First-principles data

hybrid DFT (HSE06) run on TlCu₂AsS₄ (I4̄2m, No. 121) finished: calculated smallest direct band-gap energy E_g,dir = 1.71 eV
DFT (r2SCAN) run on Mn₄Zn (I4/m, No. 87) finished: average volume per atom = 14 Å3/atom
DFT (r2SCAN) run on CuMnN (P4/mmm, No. 123) finished: ρ = 6.97 g/cm3, energy above the convex hull of competing phases = 143 meV atom⁻¹, crystal binding energy relative to isolated atoms = 4.22 eV per atom, DOS at the Fermi level = 0.25 per eV per atom
DFT (r2SCAN) run on FeAlB (I4₁/amd, No. 141) finished: energy gain of the most stable altermagnetic configuration over the lowest non-altermagnetic one = -62.9 meV per magnetic atom
DFT (r2SCAN) run on Y₃WN₅ (P4/nmm, No. 129) finished: calculated smallest direct band-gap energy E_g,dir = 1.72 eV
DFT (r2SCAN) run on Ti₄FeCo (F4̄3m, No. 216) finished: ρ = 5.67 g/cm3, energy above the convex hull of competing phases = 53 meV atom⁻¹, crystal binding energy relative to isolated atoms = 4.85 eV per atom, DOS at the Fermi level = 0.84 per eV per atom
DFT (r2SCAN) run on Co₆Pt₂C (Fm3̄m, No. 225) finished: calculated E_g = 0.0 eV
DFT (r2SCAN) run on YPaFe₄ (F4̄3m, No. 216) finished: ρ = 9.30 g/cm3, energy above the convex hull of competing phases = 76 meV atom⁻¹, crystal binding energy relative to isolated atoms = 4.80 eV per atom, DOS at the Fermi level = 0.86 per eV per atom
hybrid DFT (HSE06) run on MgSO3·5H2O (P1) finished: calculated smallest direct band-gap energy E_g,dir = 6.51 eV
DFT (r2SCAN) run on YFeOs (Imma, No. 74) finished: energy above the convex hull of competing phases = -31 meV atom⁻¹
the RPA on formation and cohesion (on r²SCAN's orbitals) run on Sc₃N (P3̄m1, No. 164) finished: RPA-calculated E_form = -0.98 eV per atom, RPA atomization energy per atom = 5.12 eV per atom
DFT (r2SCAN) run on La2Mn3Ni4Ga3 (P6/mmm), (11-20) surface finished: specific surface energy = 1.4 J/m2
r²SCAN+U run on Fe₃O₂F₅ (P2₁/c, No. 14) finished: G-modulus = 37 GPa, elastic modulus (E) = 99 GPa
r²SCAN+U run on Mn₂Al₄Si₅O₁₈ (Cccm, No. 66) finished: E_f = -3.1 eV per atom
r²SCAN+rVV10 run on Ag₄P₃ (R3̄, No. 148) finished: magnetic moment = 0.0 μ_B/atom
DFT (r2SCAN) run on Sr₃WP₄ (R3m, No. 160) finished: average volume per atom = 27 Å3/atom
DFT (r2SCAN) run on magnesium aluminate (C2/m, No. 12) finished: average volume per atom = 12 Å3/atom; vs lab value: MgAl2O4 (Fd-3m): volume 9.45 Å³/atom (diffraction)
DFT (r2SCAN) run on silver indium sulfide (Pnma, No. 62), (1 0 0) face finished: specific surface energy = 0.3 J/m2
DFT (r2SCAN) run on WNiRu (Pmn21) finished: average volume per atom = 13 Å3/atom
r²SCAN+U+rVV10 run on InCrBr₇ (P1̄, No. 2) finished: ρ = 4.53 g/cm3, energy above the convex hull of competing phases = 11 meV atom⁻¹
r²SCAN+U+rVV10 run on Ni2SnO5 (P-1) finished: average volume per atom = 10 Å3/atom
DFT (r2SCAN) run on Cu2RhTiO6 (Ibca) finished: E_f = -1.5 eV per atom
r²SCAN+rVV10 run on GdBi3O6 (Cm) finished: calculated smallest direct band-gap energy E_g,dir = 2.86 eV
DFT (r2SCAN) run on Ti2Mn2CoSn (P-3m1) finished: average volume per atom = 15 Å3/atom
r²SCAN+rVV10 run on Sn₂SiO₆ (P2₁, No. 4) finished: average volume per atom = 12 Å3/atom
r²SCANh run on PbTa4O11 (P2/c) finished: magnetic moment = 0.0 μ_B/atom
DFT (r2SCAN) run on TaOsIr (Cmcm, No. 63) finished: average volume per atom = 15 Å3/atom
r²SCAN+rVV10 run on GaNbTe₃ (C2, No. 5) (remark: the magnetic order is undecided) finished: magnetic moment = 0.0 μ_B/atom
r²SCAN+rVV10 run on iron(II) thiocyanate (C2/m, No. 12) finished: ρ = 2.86 g/cm3, energy above the convex hull of competing phases = 385 meV atom⁻¹, crystal binding energy relative to isolated atoms = 5.02 eV per atom
r²SCAN+rVV10 run on NiAlAsSe (P3m1, No. 156) finished: E_f = -0.5 eV per atom
DFT (r2SCAN) run on magnesium metasilicate (P1̄, No. 2) finished: E_f = -3.0 eV per atom; vs lab value: MgSiO3 (enstatite, Pbca): formation enthalpy -1545 kJ/mol, or -3.2019 eV/atom (298 K)
r²SCAN+rVV10 run on MnCoAsF (Pmmn, No. 59) finished: maximum on-site magnetic moment = 3.91 μB, saturation magnetisation μ_0M_s = 0.00 T, modulus of the electron spin polarization P(E_F) = 0.00 %, lowest energy among non-FM spin configurations, referenced to FM = -9 meV per magnetic atom